DFT results

- CO2-III in Cmce, at 2 GPa: r2SCAN+D3(BJ) volume 12.2 Å³/atom [lab value: CO2 (Pa-3) at ambient pressure: volume 14.82 Å³/atom (150 K, diffraction)]
- Fe-langasite Fe₃Sr₃Si₂SbO₁₄, parallel (FM) spin order: rMGGAC largest spin moment on one atom 4.163 μB [lab value: Fe3Sr3Si2SbO14 (P321): ordered moment 4.31 μB (for Fe, 1.8 K, neutron powder diffraction)]
- half-Heusler TiNiPb in F-43m: LDA Poisson's ratio (Hill average) 0.303, longitudinal speed of sound in a polycrystal 4.849 km/s, transverse speed of sound in a polycrystal 2.577 km/s, elastic Debye temperature 331.4 K
- platinum nickel silicide Pt₅NiSi₆ in C2/m, at the lattice parameters of Co₅NiSi₆: PBEsol mean distance to the nearest neighbour 2.325 Å, mean distance from the Pt site to its first shell of neighbours 2.538 Å
- Ga4AlP2As3 in Imm2, -2.4% biaxial strain in the (010) plane: PBEsol volume 21.0 Å³/atom
- In3CdBi in P21/m: LDA (remark: doubtful) density of states within about 0.2 eV of the Fermi level 0.435 states/eV per atom
- intermetallic CaRhIn in Pnma: r2SCAN+rVV10 density of states within about 0.4 eV of the Fermi level 0.483 states/eV per atom
- intermetallic Ca₂ZnSn in Fm3̄m, at the lattice parameters of Ca₂HgSn: r2SCAN mean distance to the nearest neighbour 3.313 Å, mean distance from the Zn site to its 8 nearest neighbours 3.313 Å
- C₃Cl₃N₃ in C2/c, under 4 GPa: rVV10 electron effective mass 2.19 m_e
- Hg₃SeTe₂ in C2: HSE06 (remark: doubtful: it includes the strain energy of another functional's geometry) formation energy -0.20 eV/atom
- Si5Ge6C in Pm, at 3 GPa: GFN1-xTB (tight binding) volume 20.6 Å³/atom
- MnFe3PtNi3 in Imm2: r2SCAN lattice constant a 3.709 Å, lattice constant b 3.726 Å, lattice constant c 14.13 Å, density 10.10 g/cm³, mean distance to the nearest neighbour 2.528 Å, shortest distance from Fe to its first shell of neighbours 2.499 Å
- AuAgK₂Rb₂As₂ in Pm: r2SCAN electron effective mass 0.40 m_e
- intermetallic Ru₄PtGa₅ in P4/mmm: HSE06 volume 13.6 Å³/atom
- Si₃GeSn₂ in P3m1, (0001) in-plane biaxial strain of -2%: HSE06 density of states within about 0.4 eV of the Fermi level 0.120 states/eV per atom
- BeZn3Te4 in I-42m: rVV10 theoretical smallest direct gap 1.714 eV